First-principles data

Within vdW-DF-cx, LaIrSi3 (I4mm) is found to have a mean atomic volume of 18 Å3/atom. Measurements on it find a volume of 17.99 Å³/atom (diffraction). IrRuNb2O8 (No. 65) (+1.5% [010] uniaxial strain) was studied in GGA-PBE, where its mean atomic volume equals 12 Å3/atom. W3MoS6Se2 (P3m1) was studied in PBE+D3(BJ), where its mean atomic volume equals 18 Å3/atom. Within rigid-ion Morse (force field), ordered Mg0.5Zn0.5O (No. 156) ((0001) biaxial strain, ε = +1%) is found to have a mean atomic volume of 12 Å3/atom. Within GGA-PBE, Al2CO (aluminum monoxycarbide) (No. 187) is found to have a mean atomic volume of 11 Å3/atom. Within MACE-MPA-0 (machine-learned potential), Cu2AuTi (No. 123) ((001) biaxial strain, ε = -2%) is found to have a mean atomic volume of 15 Å3/atom. LiPSe2 (No. 9) ((100) biaxial strain, ε = +0.8%) was studied in GGA-PBEsol, where its mean atomic volume equals 21 Å3/atom. Within GGA-PBEsol, Hg3Cu6As4S12 (No. 146) is found to have a mean atomic volume of 20 Å3/atom. In experiments on it, the volume is 20.43 Å³/atom (diffraction). PbTiO3 (Amm2) was studied in GGA-PBE, where its mean atomic volume equals 13 Å3/atom. Experimentally, PbTiO3 (P4mm) has a volume of 12.63 Å³/atom (diffraction). Ga7P4Sb3 (No. 8) ((001) biaxial strain, ε = -1.5%) was studied in GGA-PBE, where its mean atomic volume equals 24 Å3/atom. Within GGA-PBE, NbCsNaSe2 (No. 156) is found to have a mean atomic volume of 30 Å3/atom. Within GGA-PBE, 6H-SiC (P63mc) (+0.8% biaxial strain in the (0001) plane) is found to have a mean atomic volume of 11 Å3/atom. In the lab, unstrained SiC (6-layer polytype, P63mc) shows a volume of 10.36 Å³/atom (diffraction). ordered In1.5Al0.5BN3 (No. 8) (external pressure of 5 GPa) was studied in GGA-PBEsol, where its mean atomic volume equals 11 Å3/atom. Within PET-OMat-S (machine-learned potential), CoRuNb (No. 74) ((100) biaxial strain, ε = -2%) is found to have a mean atomic volume of 14 Å3/atom. NbO2 (niobium dioxide) (No. 12) (-4.5% [001] uniaxial strain) was studied in GGA-PBE, where its mean atomic volume equals 13 Å3/atom. As measured, unstrained NbO2 (I41/a) has a volume of 11.72 Å³/atom (diffraction). SnMo2TiS8 (No. 12) was studied in PET-OMat-S (machine-learned potential), where its mean atomic volume equals 21 Å3/atom.